Computed values

Crystal	Space group	System	Method	Remark	Result	experimental value
SnCuLuS3	P2_1/m, no. 11	-	hybrid DFT (HSE06)	-	heat of formation -1.16 eV/atom	-
CdSiP2	I-42d	+1.5% uniaxial strain along [100], other dimensions held	DFT (PBEsol)	-	min. optical phonon freq. at Γ (imag. as negative) 65.31 1/cm	-
YIn3O6	R3	-	HLE16	-	average high-frequency dielectric constant 3.820; long-wavelength refractive index n∞ averaged over polarisation directions 1.954; refractive index difference ne − no -0.053	-
antiperovskite AlLa3C	-	-	OFR2	-	average volume per atom 27.5 Å^3/atom	-
KC2O2	C2/m	on the lattice of RbC2O2	DFT (r2SCAN)	doubtful: it relaxed to a cell whose proportions differ from the given one's by over 8%	min. optical phonon freq. at Γ (imag. as negative) 52.69 1/cm; average high-frequency dielectric constant 2.456; long-wavelength refractive index n∞ averaged over polarisation directions 1.567	-
Sb6O8S	R-3	-	DFT (PBEsol)	-	heat of formation -1.18 eV/atom	-
Pt2Nb	Immm, no. 71	-	CHGNet 0.3.0 (machine-learned potential)	doubtful: it relaxed to a cell whose proportions differ from the given one's by over 8%	min. optical phonon freq. at Γ (imag. as negative) 21.94 1/cm	-
ScAgCuIn	F-43m	-	DFT (r2SCAN)	-	cell length a 6.566 angstrom; theoretical density 7.773 g cm⁻³; mean nearest-neighbour distance 2.843 angstrom	-
NaLi2F3	I4/mmm	-	evGW@r2SCAN	-	calculated band gap Eg 11.39 eV	-
La3As2Se	C2/m, no. 12	-	DFT (PBEsol)	-	near-Fermi-level density of states (DOS, window half-width ≈ 0.4 eV) 0.350 states/eV per atom	-
GaScF6	Fm-3m, no. 225	-	hybrid DFT (HSE06)	doubtful	directional harmonic mean hole mass ⟨1/mh*⟩⁻¹ 2.968 m_e	-
VTiTa2N4	P4mm, no. 99	-	MACE-MPA-0 (machine-learned potential)	-	isotropic shear modulus μ (Hill approximation) 105.7 GPa; E_VRH 283.5 GPa; elastic stiffness coefficient c11 488.1 GPa; elastic stiffness coefficient c12 298.7 GPa; elastic stiffness coefficient c13 218.3 GPa; elastic stiffness coefficient c33 328.1 GPa	-
MgZr2ScN	P4/mmm, no. 123	+2.4% biaxial strain parallel to (001)	hybrid DFT (HSE06)	-	near-Fermi-level density of states (DOS, window half-width ≈ 0.2 eV) 0.383 states/eV per atom; strain-induced change in total energy 18.14 meV per atom; average of the two in-plane principal stresses (tension taken as positive) 6.270 GPa	-
ordered Mg0.6Zn0.4O	C2/m, no. 12	-	r2SCAN+D3(BJ)-ATM	-	average volume per atom 9.4 Å^3/atom	-
CoAsTe	Pmn2_1, no. 31	-	DFT (PBEsol)	-	average volume per atom 17.9 Å^3/atom	-
AuPtNb2	P4/mmm, no. 123	in the Nb2PtNi lattice	DFT (PBEsol)	-	room-temperature resistivity 8.8 μΩ cm	-
Ga2AuCu3Ca4	Cm, no. 8	under biaxial strain of +2% in the (001) plane, other dimensions fixed	DFT (PBEsol)	-	min. optical phonon freq. at Γ (imag. as negative) 57.83 1/cm	-
CdZn4S3Te2	Imm2	-	hybrid DFT (HSE06)	-	calculated direct band gap 1.701 eV	-
GeSi2	I4_1/amd, no. 141	uniaxially strained by +2% along [100], zero transverse strain	DFT (PBEsol)	-	calculated band gap Eg 0.25 eV	-
AuCu4Pd	F-43m	-	DFT (LDA)	-	heat of formation -0.03 eV/atom	-
RuNiRh	I4mm	-	DFT (PBEsol)	-	bulk modulus 281 GPa	-
Ni2Co	I4/mmm, no. 139	-1% biaxial strain parallel to (001)	DFT (r2SCAN)	-	min. optical phonon freq. at Γ (imag. as negative) 183.6 1/cm	-
As4Se5	P2_1/m, no. 11	-	HSE06+D3(BJ)	-	calculated direct band gap 2.017 eV	-
VZr2N	Immm, no. 71	-	mBEEF	-	average volume per atom 16.1 Å^3/atom	-
MnNiCaGe2	I-4m2, no. 119	-	DFT (LDA)	doubtful: the cells may be in different spin or electronic states, so their differences needn't come from the stated change	average volume per atom 15.8 Å^3/atom	-
kesterite SnZnCu2S4	-	uniaxial [001] strain of +1%	hybrid DFT (HSE06)	without LO-TO splitting	maximum zone-center phonon frequency (no LO-TO splitting) 353 1/cm	unstrained SnZnCu2S4 (I-4): highest zone-centre phonon 352 cm⁻¹ (single crystal, polarised Raman scattering)
orthorhombic tridymite (SiO2)	C2221	-3% uniaxial strain along [001]	hybrid DFT (HSE06)	-	maximum distance from O to its first-shell neighbors 1.612 angstrom	-
Ga3BP4	P-4m2, no. 115	-	DFT (r2SCAN)	-	directional harmonic mean hole mass ⟨1/mh*⟩⁻¹ 0.241 m_e	-
RbLiS	P4_2/mmc, no. 131	-	GW (G₀W₀@HSE06)	-	calculated direct band gap 3.811 eV	-
Cd2OS	P3m1	at 1 GPa	DFT (LDA)	without LO-TO splitting	maximum zone-center phonon frequency (no LO-TO splitting) 430 1/cm	-
AlBi3O	Pm-3m, no. 221	-	TPSS	-	near-Fermi-level density of states (DOS, window half-width ≈ 0.2 eV) 0.635 states/eV per atom	-
Hf2Se2TeS	Pm, no. 6	-	r2SCAN+D3(BJ)	-	theoretical density 7.063 g cm⁻³; mean nearest-neighbour distance 2.637 angstrom; avg. distance from Te to its 3 NNs 2.876 angstrom; avg. distance from S to its 3 NNs 2.545 angstrom	-